Calculations on Si with 18% Ge, doped with 10^19.4 cm⁻³ Al, grown at 850 °C with 10^−3.5 bar of hydrogen with VASP (PBEsol with hybrid band edges) yield a log10 of the hole concentration in cm⁻³ of 19.40, a solid solubility as log10(atoms/cm³) of 19.13 and a supersaturation Δμ of 0.116 eV.

With r²SCAN, we obtain for NpCu₄Si₂ [Cmmm] a site magnetic moment (max.) of 3.59 μB, a magnetization of 0.00 T, a Fermi-level spin polarization magnitude of 0.0 % and an energy change from FM to the most stable non-FM ordering of -23.5 meV per magnetic atom.

With r²SCAN+rVV10, we obtain for the (011) surface of AcSBr [Pnma] a γ_surf of 0.6 J m-2.

With our DFT code (r²SCAN), we obtain for B-doped diamond (C) with a dopant concentration of 10^17.5 cm⁻³, annealed at 600 °C after growth at 1700 °C and a hydrogen pressure of 10^−1 bar (remark: hydrogen from H2 or its compound with the anion, whichever gives it the lower chemical potential) a log10 of the hole concentration in cm⁻³ of 16.42, a solid solubility as log10(atoms/cm³) of 20.28 and a supersaturation Δμ of -2.20 eV.

Calculations on ThS₂Cl₂ [C2/m] with HSE06+D3 yield a formation energy of -1.9 eV per atom.

Calculations on Li6CaThN4 [P2/m] with r²SCAN yield a crystal density of 4.85 g/cm^3, an energy relative to competing phases of 50 meV per atom and an E_coh of 3.85 eV per atom.

Calculations on Tl₈Sm₇InSe₁₆ [P2/m] (non-spin-polarized) with r²SCAN+rVV10 yield a formation energy of -1.5 eV per atom.

Calculations on Ti3AlC2 [P63/mmc] with GGA-PBEsol yield a total magnetic moment per atom of 0.0 μ_B/atom.

With r²SCAN, we obtain for Os₂TiSi [Fm3̄m] a crystal density of 14.02 g/cm^3, an energy relative to competing phases of -73 meV per atom, an E_coh of 7.10 eV per atom and a DOS at E_F of 0.01 per eV per atom.

With r²SCAN, we obtain for Ca₄P₆N₁₂S [I4̄3m] a total magnetic moment per atom of 0.0 μ_B/atom.

Calculations on the RaBe₂O₃(0001) surface [R3] with r²SCAN+rVV10 yield a γ_surf of 0.3 J m-2.

Calculations on ordered BSe₀.₅S₀.₅ [P2/m] with r²SCAN+rVV10 yield an average volume per atom of 15 Å^3/atom.

Calculations on ScAgPb [P63mc] with r²SCAN yield an average volume per atom of 23 Å^3/atom.

With r²SCAN, we obtain for NaSbO3 [Fd-3m] a formation energy of -1.7 eV per atom.

Experiment gives LaRh2 (Fd-3m) a volume of 18.63 Å³/atom (diffraction). Calculations on C15 LaRh₂ [Fd3̄m] with GGA-PBE yield an average volume per atom of 19 Å^3/atom.

Calculations on La₂CuFeO₆ [R3̄] with r²SCAN+U yield an average volume per atom of 12 Å^3/atom.

With r²SCAN, we obtain for ThOsSi [Pnma] a crystal density of 12.99 g/cm^3, an energy relative to competing phases of 22 meV per atom, an E_coh of 6.93 eV per atom and a DOS at E_F of 0.15 per eV per atom.

Calculations on the Sc₃Si₅/Si interface with 1/3 ML In in plane 2 and a doping concentration of 3 × 10²⁰ cm⁻³ with our DFT code (LDA) yield an n-type Schottky barrier height of 0.275 eV, an ideal work of separation of 2.75 J m-2, an energy depth of E_F within the slab's own electronic bands of 0.00 eV and a log10 of the p-type specific contact resistivity of -8.96 Ω cm².

Calculations on the CsOs₂P₂(001) surface [I4/mmm] with r²SCAN+rVV10 yield a γ_surf of 0.5 J m-2.

Calculations on SrPt [P6₃/mmc] with r²SCAN yield a calculated energy band gap of 0.0 eV.

Calculations on NaTaTe2 [P63/mmc] with r²SCAN yield a crystal density of 7.55 g/cm^3, an energy relative to competing phases of 58 meV per atom and an E_coh of 4.02 eV per atom.

With r²SCAN, we obtain for Pb2CdF6 [P21/c] a calculated energy band gap of 4.3 eV.

With r²SCAN, we obtain for CsYCdSe3 [Cmcm] a formation energy of -1.6 eV per atom.

Calculations on ZnTe with 5% MgTe, doped with 10^18 cm⁻³ P, grown at 500 °C with anion share 0.4 and 10^−1 bar of hydrogen, annealed at 450 °C with VASP (PBEsol) yield a log10 of the hole concentration in cm⁻³ of 17.84 and a supersaturation Δμ of -0.368 eV.